Computed values

| formula | space group | functional | incompressibility [GPa] | lab value |
|---|---|---|---|---|
| orthorhombic Mn$_6$Si$_5$ | #72 | r2SCAN | 157 | - |
| NiAs-type FeN | P63/mmc | r2SCAN | 84 | bulk modulus 198 GPa (synchrotron powder XRD in a diamond anvil cell) |
| orthorhombic NiRh$_6$Al$_5$ | #65 | r2SCAN | 215 | - |
| tetragonal LaZn$_4$Si$_3$ | #123 | r2SCAN | 87 | - |